Computed values

Within r2SCAN, Al5P4As (Imm2) (-1% uniaxial strain along [100]) is found to have a volume of 20.9 Å³ per atom.

Within rev-vdW-DF2, MoSn2S6 (C2/m, monoclinic) (uniaxial strain ∥ [100]: +1%) is found to have a volume of 21.5 Å³ per atom.

TaWGe2Si2 (C2/m) (+1% biaxial strain in the (010) plane) was studied in PBEsol, where its volume equals 14.8 Å³ per atom.

ordered Si0.5Ge0.5 (P3m1, trigonal) was studied in PBEsol, where its volume equals 21.5 Å³ per atom.

ordered Sr0.5Ca0.5Te (P4/mmm, tetragonal) was studied in PBEsol, where its volume equals 33.7 Å³ per atom.

HgMgS2 (P3m1) (+2% uniaxial strain along [0001]) was studied in BLYP, where its volume equals 27.0 Å³ per atom.

Within PBEsol, In4YAs3N8 (P3m1) is found to have a volume of 15.3 Å³ per atom.

Within SevenNet-0 (machine-learned potential), Ti2Mo2C3Si (P63/mmc, hexagonal) is found to have a volume of 11.8 Å³ per atom.

Within MACE-MPA-0 (machine-learned potential), Nb6CN2 (P-3m1) (-1% biaxial strain in the (0001) plane) is found to have a volume of 13.6 Å³ per atom.

Within PBEsol, Mo3P (I-42m, tetragonal) is found to have a volume of 14.2 Å³ per atom. In the lab, Mo3P (I-42m) shows a volume of 14.46 Å³/atom (173 K, diffraction).

Within MACE-MPA-0 (machine-learned potential), GaNbC2 (P63mc, hexagonal) (under biaxial strain of -1.5% in the (11-20) plane) (remark: doubtful: it relaxed to a cell whose proportions differ from the given one's by over 8%) is found to have a volume of 12.7 Å³ per atom.

Within PBEsol, Ag2InScF6 (Fm-3m, cubic) is found to have a volume of 15.7 Å³ per atom.